GaAl2PAs2 (#156), point defect S_As (next to 4 Al), 1 of 8 replaced; PBEsol; lattice constant a: 3.956 Å; lattice constant c: 9.611 Å; mean distance from the doped site to its 4 nearest neighbours: 2.432 Å; change in volume per atom: -1.269 %
CoSe (#194); PBEsol; lattice constant a: 3.549 Å; lattice constant c: 5.103 Å; density: 8.227 g/cm³; mean distance to the nearest neighbour: 2.414 Å; shortest distance between two atoms: 2.414 Å; vs experimental value: a = 3.629, c = 5.301 Å (diffraction), density 7.65 g/cm³ (288 to 298 K)
InAl2P2As (Imm2); PBEsol; lattice constant a: 3.999 Å; lattice constant b: 12.04 Å; lattice constant c: 5.666 Å; density: 3.721 g/cm³; mean distance to the nearest neighbour: 2.413 Å; shortest distance between two atoms: 2.369 Å
beta-Nb2N (#162); PBEsol; lattice constant a: 5.262 Å; lattice constant c: 4.944 Å; vs experimental value: a = 5.267, c = 4.988 Å (β)
RuIr (#187), point defect Fe_Ru, 8.33% Fe substitution; PBEsol; lattice constant a: 2.706 Å; lattice constant c: 4.297 Å; mean distance from the doped site to its 12 nearest neighbours: 2.671 Å; change in volume per atom: -0.586 %
Hf2TiCN2 (#156), point defect Se_C, 1 of 4 replaced; r2SCAN; lattice constant a: 3.232 Å; lattice constant c: 7.801 Å; mean distance from the doped site to its 6 nearest neighbours: 2.471 Å; change in volume per atom: 5.059 %
ordered MoSe0.5Te1.5 (#25), point defect Br_Te (site 1 of 3), 1 of 12 replaced; rev-vdW-DF2; lattice constant a: 3.457 Å; lattice constant b: 13.94 Å; lattice constant c: 5.981 Å; mean distance from the doped site to its 3 nearest neighbours: 2.612 Å; change in volume per atom: -0.689 %
GeSiN2O (#8); PBEsol; lattice constant a: 5.636 Å; lattice constant b: 9.110 Å; lattice constant c: 4.994 Å; density: 3.749 g/cm³; mean distance to the nearest neighbour: 1.712 Å; β of the conventional cell: 90.50 °
Pb3Ge3Si4 (#8); PBE; lattice constant a: 7.379 Å; lattice constant b: 4.301 Å; lattice constant c: 17.58 Å; density: 5.718 g/cm³; mean distance to the nearest neighbour: 2.545 Å; mean distance from Pb to its 4 nearest neighbours: 2.685 Å
ordered CdS0.2Se0.8 (#8); PBEsol; lattice constant a: 7.395 Å; lattice constant b: 4.269 Å; lattice constant c: 17.61 Å
Hf2CO (#166), point defect S_C, 25% S substitution; PBEsol; lattice constant a: 3.302 Å; lattice constant c: 15.93 Å; mean distance from the doped site to its 6 nearest neighbours: 2.433 Å; change in volume per atom: 4.714 %
SnSi2 (#8); r2SCAN; lattice constant a: 13.66 Å; lattice constant b: 4.084 Å; lattice constant c: 11.65 Å; β of the conventional cell: 115.5 °
Pt6ZnAl (#123); PBEsol; lattice constant a: 3.879 Å; lattice constant c: 7.726 Å
GaAl2P3 (#21), point defect Ge_Al (site 1 of 3), 1 of 8 replaced; PBEsol; lattice constant a: 5.502 Å; lattice constant b: 16.19 Å; lattice constant c: 5.486 Å; mean distance from the doped site to its 4 nearest neighbours: 2.387 Å; change in volume per atom: 0.022 %
NbMo3Se8 (#25), point defect S_Se (site 3 of 4), 1 of 16 replaced; PBE+D3(BJ); lattice constant a: 3.308 Å; lattice constant b: 12.55 Å; lattice constant c: 5.733 Å; mean distance from the doped site to its 3 nearest neighbours: 2.409 Å; change in volume per atom: -0.681 %
ordered PbSe0.6Te0.4 (#12); PBEsol; lattice constant a: 14.61 Å; lattice constant b: 4.405 Å; lattice constant c: 10.77 Å; density: 8.415 g/cm³; mean distance to the nearest neighbour: 3.075 Å; β of the conventional cell: 119.5 °